Simulation summary

According to PET-OMat-S (machine-learned potential), Zn₂Ni₁₂CuAg (space group Cmmm) has a volume of 12 Å3/atom.
At the r²SCAN+D3(BJ) level, Hf₃TaS₂Te₅Se (space group Pm) (under biaxial strain of +1.5% in the (010) plane) shows a volume of 28 Å3/atom.
At the HSE06+D3 level, C₁₈F₁₂ (space group C2/c) (remark: doubtful: it relaxed to a cell whose proportions differ from the given one's by over 8%) shows a volume of 12 Å3/atom.
At the r²SCAN+D3(BJ) level, C₇H₇BrN₂S (space group P-1) (under 3 GPa) (remark: doubtful: the cell isn't fully relaxed) shows a volume of 10 Å3/atom. Experimentally, C7H7BrN2S (P-1) at ambient pressure has a volume of 11.90 Å³/atom (100 K, diffraction).
At the r²SCAN+SOC level, LaTaO₄ (space group Pbca) shows a volume of 14 Å3/atom. As measured, it has a volume of 13.66 Å³/atom (diffraction).
At the PET-OMat-S (machine-learned potential) level, Ag₂ZnSnS₃Te (space group Cm) (Cm ordering, 67% unlike pairs) shows a volume of 26 Å3/atom.
According to PET-OMat-S+D3(BJ) (machine-learned potential), C₁₀H₆Se₂ (space group P-1) (under 1.5 GPa) has a volume of 11 Å3/atom. In the lab, C10H6Se2 (P-1) at ambient pressure shows a volume of 12.25 Å³/atom (298 K, diffraction).
According to HISS, WIrNi₂Ge₂ (space group P4mm) has a volume of 13 Å3/atom.